First-principles data

Q: What does r²SCAN+rVV10 give for monoclinic AuCs2F (P21/m, monoclinic)?
A: The enthalpy of formation is -1.53 eV atom⁻¹.

Task: estimate the a fit to the RPA's screening (on r²SCAN's bands) result for rhombohedral In2MgSe4 (R-3m, rhombohedral).
Answer: inverse screening length μ 1.17 Å⁻¹

Q: What does r2SCAN give for PdCu3Be2 (P4/mmm)?
A: The ρ(300 K) is 6.6 μΩ cm.

Task: estimate the r2SCAN result for monoclinic Al2Th3C4 (P2/m, monoclinic).
Answer: magnetic moment 0.00 μ_B/atom

Task: estimate the r2SCAN result for tetragonal BaLi2GeO4 (I-42m, tetragonal).
Answer: magnetic moment 0.00 μ_B/atom

Q: What does an independent-particle absorption spectrum (r²SCAN+rVV10, shifted to G0W0's gap) give for rhombohedral MgTeCl6 (R3, rhombohedral) (gap: G0W0, wavelength: 226, thickness: 500)?
A: The computed offset of the absorption edge above E_g is 0.06 eV and the birefringence at 226 nm is 0.926.

Task: estimate the r2SCAN result for cubic AlBa2SbO6 (Fm-3m, cubic).
Answer: enthalpy of formation -2.70 eV atom⁻¹

Task: estimate the r2SCAN result for β-UO6S.
Answer: mean atomic volume 15.5 A^3/atom
In experiments on it, the volume is 15.08 Å³/atom (diffraction).

Task: estimate the HSE06 result for orthorhombic Ag2NaSb (Cmcm, orthorhombic).
Answer: E_g (HSE06) 0.00 eV

Task: estimate the r2SCAN result for rhombohedral CdCa2Li6O6 (R-3, rhombohedral).
Answer: magnetic moment 0.00 μ_B/atom

Task: estimate the Boltzmann equation in PET-MAD, on a structure that the potential relaxed and DFT didn't result for orthorhombic LuLaS3 (Cmcm, orthorhombic) (temperature: 300).
Answer: κ_C/(κ_P + κ_C) at room temperature (phonon BTE, ML potential) 4 %, relative weight of the four-phonon channel in the scattering of phonons that carry heat, from MLIP-based Boltzmann transport at room temperature 6 % and phonon mean-free-path at a normalised accumulated thermal conductivity of 0.5 at room temperature (Peierls–Boltzmann equation, ML interatomic potential) 26.7 nm

Q: What does r2SCAN give for KCuS2 (Cmcm)?
A: The mean atomic volume is 29.2 A^3/atom.